First-principles data

TiVO4 (Pmn21) | DFT-HSE06 | net spin moment 0.17 Bohr magnetons per atom
HfPtS2Se2 (P2/m, no. 10) | MACE-MPA-0+D3(BJ) (machine-learned potential) | lowest zone-centre optic mode frequency (negative when imaginary) -38.74 cm^-1
Sn2GeGa (Cm, no. 8) | DFT-PBEsol | crystal density 7.059 g/cm^3 | average nearest-neighbour interatomic distance 2.728 angstrom | lattice parameter along the a axis 6.174 angstrom | unit cell dimension b 5.497 angstrom | lattice parameter c 5.965 angstrom | conventional-cell β 118.0 deg
HfZr2TiO8 (C222, no. 21) | DFT-PBEsol | calculated Eg (direct) 3.047 eV
W2AlN3 (Immm) | SevenNet-0 (machine-learned potential) | mean atomic volume 9.6 Å3/atom
cubic SnTe | DFT-r2SCAN | crystal density 6.351 g/cm^3 | average nearest-neighbour interatomic distance 3.181 angstrom | lattice parameter along the a axis 6.363 angstrom | Te-site bond length averaged over the 6 nearest neighbours 3.181 angstrom [experiment: density = 6.48 g/cm³, a = 6.31 Å (single crystal, single-crystal X-ray diffraction)]
HfCoRuSi2 (Cmme) | DFT-PBEsol | mean atomic volume 14.1 Å3/atom
Bi2O2BrI (P4mm, no. 99) | PBE+D3(BJ) | lowest zone-centre optic mode frequency (negative when imaginary) 55.45 cm^-1 | mean high-frequency relative permittivity 7.303 | zero-frequency electronic refractive index (directional average) 2.702 | optical anisotropy Δn (ne − no) -0.433
WVO4 (Cmmm, no. 65) | revTPSS | DOS at the Fermi level 0.295 states/eV per atom | near-EF spin polarization 67.13 % | maximum site-projected spin moment 1.702 μB
VO2(R), spins alternating (110) planes | DFT-PBE | mean atomic volume 10.0 Å3/atom [experiment: VO2 (P42/mnm): volume = 9.77 Å³/atom (diffraction)]
cubic CsPbBr3 (Pm-3m, no. 221) | DFT-PBEsol (remark: without LO-TO splitting) | highest optical phonon frequency at Γ 92 cm^-1
Ru2AsS (Pmm2, no. 25) | DFT-PBEsol | mean atomic volume 15.2 Å3/atom
ZrSi2O6 (C222, no. 21), +4.5% biaxial strain in the (001) plane | DFT-PBE | calculated E_gap 4.77 eV
Ni2TeO (P4/mmm) | DFT-PBE (remark: not the ground state) | net spin moment 0.26 Bohr magnetons per atom
HfTi2N3 (C2/m, no. 12) | DFT-PBEsol | lattice parameter along the a axis 13.30 angstrom | unit cell dimension b 3.058 angstrom | lattice parameter c 6.092 angstrom | crystal density 8.702 g/cm^3 | average nearest-neighbour interatomic distance 2.111 angstrom | conventional-cell β 103.0 deg
BiSc2Ga3N6 (P3m1) | DFT-PBEsol | mean atomic volume 11.1 Å3/atom